Computed values

r2SCAN+D3(BJ) run on Sc6Cu5Zn (space group Cmmm), (010) surface, thickness t = 20.5 Å finished: DOS within ~0.2 eV of EF = 0.684 states/eV per atom
SCAN+rVV10 run on TiPd (space group P4/mmm), (110) surface, thickness t = 3.9 Å finished: DOS within ~0.2 eV of EF = 1.627 states/eV per atom
HSE12s run on YIrSi3 (space group I4mm), (100) surface, thickness t = 4.2 Å finished: DOS within ~0.2 eV of EF = 0.493 states/eV per atom
DFT-HSE06 run on Ca2Ni (space group Cmcm), (001) surface, thickness t = 4.0 Å finished: DOS within ~0.2 eV of EF = 0.575 states/eV per atom
DFT-PBEsol run on IrRh2Ni2Al5 (space group P4/mmm), (110) surface, thickness t = 6.2 Å finished: DOS within ~0.2 eV of EF = 0.475 states/eV per atom
MVS run on In2VO5 (space group Cmcm), (001) surface, thickness t = 15.4 Å finished: DOS within ~0.2 eV of EF = 0.159 states/eV per atom, spin polarisation near the Fermi level = 100 %, largest local magnetic moment (spin contribution) = 1.065 Bohr magnetons
DFT (LDA) run on ScNi2Sb (space group P6_3/mmc) (remark: doubtful: the average over energy may be far from the value at the Fermi level itself, and can even change the other way) finished: DOS within ~0.2 eV of EF = 0.679 states/eV per atom
SOGGA run on Rh3Ga (space group Pmmn), (100) surface, thickness t = 8.7 Å finished: DOS within ~0.2 eV of EF = 1.180 states/eV per atom
DFT-PBEsol run on Ta2Al (space group I4/mcm) finished: DOS within ~0.2 eV of EF = 0.571 states/eV per atom
HSE06+D3(BJ) run on Eu3Bi2S4F4 (space group I4/mmm), two-dimensional (2D) nanosheet, layer count 2 finished: DOS within ~0.2 eV of EF = 0.514 states/eV per atom, spin polarisation near the Fermi level = 79.28 %, largest local magnetic moment (spin contribution) = 6.873 Bohr magnetons
DFT-HSE06 run on Ti4Nb2Mo, (001)-oriented film, ~12 Å thick ({11-20} of the parent hexagonal lattice), outermost Nb replaced by Ta finished: DOS within ~0.2 eV of EF = 1.017 states/eV per atom
MS-PBEl run on Ni2ZnAl2 (space group P-3m1), (0001) surface, thickness t = 14.6 Å finished: DOS within ~0.2 eV of EF = 0.473 states/eV per atom
DFT-r2SCAN run on V3PtN (space group C2/m) finished: DOS within ~0.2 eV of EF = 0.805 states/eV per atom
DFT-PBEsol run on Mg2Sc3Ni2 (space group Cmmm), (110) surface, thickness t = 10.8 Å finished: DOS within ~0.2 eV of EF = 1.046 states/eV per atom, spin polarisation near the Fermi level = 11.07 %, largest local magnetic moment (spin contribution) = 0.328 Bohr magnetons
r2SCAN+rVV10 run on SnSi4C3Ge2 (space group Imm2), two-dimensional (2D) nanosheet, layer count 2 finished: DOS within ~0.2 eV of EF = 0.151 states/eV per atom
DFT-r2SCAN run on trinickel aluminide (space group Pmmn), (100) surface, thickness t = 6.1 Å finished: DOS within ~0.2 eV of EF = 1.419 states/eV per atom
DFT-HSE06 run on YbZnPb, (10-10)-oriented film, ~8 Å thick, outermost Zn replaced by Hg (remark: doubtful) finished: DOS within ~0.2 eV of EF = 0.435 states/eV per atom
r2SCAN+rVV10 run on Zr2CoGa (space group P2_1/m), (010) surface, thickness t = 11.3 Å finished: DOS within ~0.2 eV of EF = 0.825 states/eV per atom
BEEF-vdW run on BaCoAuP (space group P4/nmm), (100) surface, thickness t = 5.7 Å (remark: doubtful: the average over energy may be far from the value at the Fermi level itself, and can even change the other way) finished: DOS within ~0.2 eV of EF = 0.592 states/eV per atom
DFT-PBEsol run on Co5CuAl6 (space group Cmmm), (010) surface, thickness t = 6.1 Å (remark: doubtful) finished: DOS within ~0.2 eV of EF = 0.552 states/eV per atom
DFT-r2SCAN run on PtHg (space group P4/mmm), (110) surface, thickness t = 4.2 Å (remark: doubtful) finished: DOS within ~0.2 eV of EF = 0.457 states/eV per atom
DFT-PBEsol run on Ca4Sb2N (space group I4/mmm) finished: DOS within ~0.2 eV of EF = 0.466 states/eV per atom, G_Hill = 25.02 GPa, Hill Young's modulus EH = 64.43 GPa, elastic stiffness coefficient c11 = 98.64 GPa, elastic stiffness coefficient c12 = 24.27 GPa, elastic stiffness coefficient c13 = 27.48 GPa
MGGAC run on NbWB (space group Cmcm), (001) surface, 6.3 Å film finished: DOS within ~0.2 eV of EF = 0.469 states/eV per atom
DFT-HSE06 run on CrRh2Te4 (space group C2/m), (110) surface, thickness t = 7.5 Å finished: DOS within ~0.2 eV of EF = 0.135 states/eV per atom, spin polarisation near the Fermi level = 57.43 %, largest local magnetic moment (spin contribution) = 3.626 Bohr magnetons
DFT (LDA) run on USbTe (space group P4/nmm) finished: DOS within ~0.2 eV of EF = 2.779 states/eV per atom, spin polarisation near the Fermi level = 89.73 %, largest local magnetic moment (spin contribution) = 2.259 Bohr magnetons; vs expt.: ordered moment 1.93 μB (tetragonal P4/nmm, single crystal, for U, magnetization)
DFT-PBEsol run on Ba2La4Sb3O2 (space group I4/mmm), (101) surface, thickness t = 4.8 Å finished: DOS within ~0.2 eV of EF = 1.177 states/eV per atom
DFT-HSE06 run on ScMnPt2 (space group I4/mmm) finished: DOS within ~0.2 eV of EF = 0.234 states/eV per atom, spin polarisation near the Fermi level = -4.92 %, largest local magnetic moment (spin contribution) = 4.430 Bohr magnetons
DFT-r2SCAN run on ordered W0.5Mo0.5Ru3 (space group P-3m1), (10-11) surface, thickness t = 8.3 Å finished: DOS within ~0.2 eV of EF = 1.026 states/eV per atom
DFT-PBEsol run on Ti4TaRu5 (space group P4/mmm) (remark: doubtful) finished: DOS within ~0.2 eV of EF = 0.430 states/eV per atom
WC run on La2Cu2Ga (space group P4/mbm), (101) surface, thickness t = 3.5 Å finished: DOS within ~0.2 eV of EF = 0.922 states/eV per atom
DFT-PBEsol run on Nb2WMo6 (space group C2/m), (100) surface, thickness t = 12.1 Å finished: DOS within ~0.2 eV of EF = 0.681 states/eV per atom
DFT (LDA) run on rock-salt InAs (space group Fm-3m) finished: DOS within ~0.2 eV of EF = 0.594 states/eV per atom, ⟨vF⟩ = 8.410 10⁵ m/s